First-principles data

Compound; Symmetry; Case; measured; Theory; Computed band gap [eV]
SnPO3; P2_1/c; -; -; HSE06@PBE; 4.76
sodium manganese arsenide (NaMnAs); P4/nmm; -; -; PBE; 0.36
NaLiO8Cl2; Amm2; under biaxial strain of +2.4% in the (100) plane; -; PBE+D3; 5.32
ZrTiTe4; -; sheet, +3% biaxial strain in its plane; -; PBEsol; 0.00
K4Cl3Br; R-3m; +1% biaxial strain in the (0001) plane; -; PBEsol; 4.55
GaAlO3; R-3; +2.4% uniaxial strain along [0001]; GaAlO3 (alloy, R-3c): band gap 6.45 eV (film, XPS energy-loss onset); GW (G₀W₀@PBE); 5.71
GeSi2; C2/m; [100] axis strained uniaxially by +1.2%; -; PBE0; 1.67
praseodymium; Fm-3m; -; Pr (phase not stated): band gap 0 eV (metallic, no gap); RPBE; 0.00
Mg2ZnO3; Immm; +2% biaxial strain in the (010) plane, other dimensions held; -; HSE06@PBE; 4.16
CsCl-type CsAu; Pm-3m; -1.2% uniaxial strain along [001]; unstrained CsAu (Pm-3m): optical gap 2.6 eV (optical absorption); PBEsol; 1.00
3R-tungsten diselenide; -; P = 2 GPa; WSe2 (phase not stated) at ambient pressure: band gap 1.2 eV (multilayer, approximate); GFN1-xTB (tight binding); 1.02
Li2InAlTe4; I-4; -; -; r2SCAN; 2.13